DFT results

compound  symmetry  case  method  remark  result  expt.
M-TaYO₄  -  +3% uniaxial strain along [100], other dimensions held  HSE06  -  frequency of the lowest Γ-point optical mode (negative values denote imaginary frequencies) 101.8 cm-1  -
Be2SSe  P-4m2  +1.6% uniaxial strain along [110]  PBEsol+D3(BJ)  -  energy difference ΔE with respect to the unstrained lattice 1.291 meV/atom; uniaxial stress (tension positive) 1.821 GPa  -
Sn₂CdPbSe₄  P2/m  -0.8% biaxial strain in the (001) plane  PET-OMAD-S (machine-learned potential)  without LO-TO splitting  highest phonon wavenumber at q = 0 (without LO–TO splitting) 146 cm-1  -
BiTaTi₂  P4/mmm  -  PBEsol+DMFT  -  maximum long-time d-shell magnetic moment in the paramagnetic phase 0.160 μ_B; largest instantaneous d-shell magnetic moment 1.650 μ_B; quasiparticle mass enhancement factor m*/mb 1.153  -
PtAg3  Pm-3m  at 8 GPa  SCAN  -  calculated VBM–CBM gap 0.00 eV  -
NiCuHf  I4mm  -  optPBE-vdW  -  electronic density of states near the Fermi level (within about 0.2 eV) 0.403 states/eV per atom; average Fermi velocity 4.851 10⁵ m/s  -
InN  F-43m  -0.8% biaxial strain in the (001) plane  PBEsol  without LO-TO splitting  highest phonon wavenumber at q = 0 (without LO–TO splitting) 461 cm-1  InN (F-43m): highest zone-centre phonon = 457 cm⁻¹ (film, Raman scattering)
Ir2CoNiGe8  I4/mmm  -  r2SCAN  -  cell volume per atom 16.1 Å3/atom  -
Ga₂ZnSe₄  P-42m  -  LDA  -  calculated VBM–CBM gap 1.15 eV  Ga2ZnSe4 (phase not stated): band gap = 2.2 eV (298 K, approximate)
Zn₃NCl₂I  Pm  -  DD-r2SCANH  -  calculated VBM–CBM gap 3.35 eV  -
SnCa₃Sr₃S₈  R-3m  -1.5% uniaxial strain along [11-20]  PBEsol  -  calculated direct gap Eg,dir 1.022 eV  -
L12 Co₃Ti  Pm-3m  -  PET-OMat-S (machine-learned potential)  without LO-TO splitting  highest phonon wavenumber at q = 0 (without LO–TO splitting) 289 cm-1  -
TaLaSr₂O₆  R-3  -  MACE-MPA-0 (machine-learned potential)  -  cell volume per atom 15.6 Å3/atom  -
ordered AlP₀.₂₅As₀.₇₅  Amm2  at 2 GPa  HSE06  -  calculated direct gap Eg,dir 2.058 eV  -
AlGaIn₄N₆  P3m1  -  BLYP  doubtful: it includes the strain energy of another functional's geometry  E_f -0.11 eV/atom  -
CdCu₂GeSeTe₃  Cm  -1.5% biaxial strain in the (001) plane  PBEsol  without LO-TO splitting  highest phonon wavenumber at q = 0 (without LO–TO splitting) 236 cm-1  -